We ran SevenNet-0 (machine-learned potential) on the tin silicide Sn7Si (P3m1) (-1.5% biaxial strain in the (0001) plane) and found that its V/N is 33.7 Å3/atom.
When hexagonal K3Sb is calculated with DFT-LDA, the V/N is 38.8 Å3/atom. Measurements on it find a volume of 42.02 Å³/atom (diffraction).
When Ge2SSe2Sn2Te (Pm) (at 4.5 GPa) is calculated with rev-vdW-DF2, the V/N is 23.5 Å3/atom.
We ran r2SCAN meta-GGA on TaWRu3Co3 intermetallic (P4mm) and found that its V/N is 13.0 Å3/atom.
We ran PET-OMat-S (machine-learned potential) on GeN2OSi (Cm) (+1.5% biaxial strain in the (001) plane) and found that its V/N is 13.4 Å3/atom.
We ran revTPSS on PbSeSnTe (P4/mmm) and found that its V/N is 30.7 Å3/atom.
When Pb2CuIn intermetallic (P4/mmm) is calculated with DFT (PBEsol), the V/N is 24.0 Å3/atom.
We ran r2SCAN meta-GGA on the mercury lead selenide HgPbSe2 (P3m1) and found that its V/N is 34.4 Å3/atom.
When LiPO2H2 (C2/m) is calculated with PBE+D3(BJ), the V/N is 12.0 Å3/atom. When LiPO2H2 (C2/m) is measured, the volume is 12.86 Å³/atom (293 K, diffraction).
We ran PET-OMAD-S (machine-learned potential) on AsGa3N2 (I-4m2) (-3% biaxial strain in the (100) plane) and found that its V/N is 14.1 Å3/atom.
We ran PBE+D3(BJ) on NaNbO6Sb2 (P4mm) (at 2 GPa) and found that its V/N is 14.1 Å3/atom.
We ran DFT-LDA on NbSn2 (Fddd) and found that its V/N is 21.5 Å3/atom. In the lab, NbSn2 (Fddd) shows a volume of 22.12 Å³/atom (diffraction).